rhombohedral BaTiO3
functional: PBE
calculated smallest direct gap: 3.043 eV
measured: BaTiO3 (tetragonal, P4mm): smallest direct gap 3.13 eV (single crystal, 298 K, from k^2 extrapolation, optical absorption edge)

cubic SrTiO3 in #221
functional: r2SCAN0
calculated smallest direct gap: 4.797 eV
measured: smallest direct gap 3.75 eV (cubic perovskite)

O6 Sr2 Ti1 Zr1 in #87
functional: LDA
calculated smallest direct gap: 2.575 eV

Cd1 Hg1 Te2 in #160
functional: B3LYP
calculated smallest direct gap: 0.711 eV

Hf1 O6 Si1 Zn2 in #14
functional: LDA
calculated smallest direct gap: 3.333 eV

Hf3 N2 O3 in #63
functional: HSE06@PBE
calculated smallest direct gap: 4.895 eV

alpha-Cs3Sb2Cl9 in P321
functional: revPBE+D3(BJ)
calculated smallest direct gap: 2.313 eV
measured: Cs3Sb2Cl9 (orthorhombic beta phase, Pnma): optical gap 2.86 eV (UV-vis absorption)

In3 N8 V3 in #174
functional: LDA
calculated smallest direct gap: 0.918 eV

Cl1 Cs1 F1 Rb1 in #123
functional: GW (G₀W₀@PBEsol)
calculated smallest direct gap: 7.484 eV

cubic BaZrO3
functional: PBEsol
calculated smallest direct gap: 3.333 eV
measured: smallest direct gap 4.89 eV (cubic perovskite, UV-visible transmittance)

Br2 Pb1 in #64, -0.5% biaxial strain in the (001) plane
functional: GW (G₀W₀@PBE)
calculated smallest direct gap: 3.750 eV
measured: unstrained Br2 Pb1 (Pnma): band gap 4.1 eV (8 K, two-photon excitation spectroscopy)

Ba1 Hf1 O6 Pb1 Sr1 in #131
functional: HSE06
calculated smallest direct gap: 3.252 eV